DFT results

Hg2RhTaO6 [R32] | HSE | calculated band gap 1.6 eV
Ba2LuNbO6 [P2_1/c, no. 14] | GW (G₀W₀@r2SCAN) | calculated band gap 4.3 eV
ordered Cd0.5Zn0.5F2 [I4_1/amd, no. 141] | r²SCAN | calculated band gap 3.9 eV
CdSiN2 [Pna2_1, no. 33] | HSE | calculated band gap 2.8 eV
Fe2BrF5 [P4/nbm, no. 125] | r2SCAN+rVV10 | calculated band gap 1.4 eV
Si2P2Se [Cc, no. 9] | HSE | calculated band gap 1.8 eV
trilead tetraoxide [Pbam, no. 55] | HSE | calculated band gap 1.8 eV; vs expt.: Pb3O4 (P42/mbc): band gap = 2.1 eV (powder, optical)
ferric fluoride [P6_3/mcm, no. 193] | r2SCAN+U | calculated band gap 3.3 eV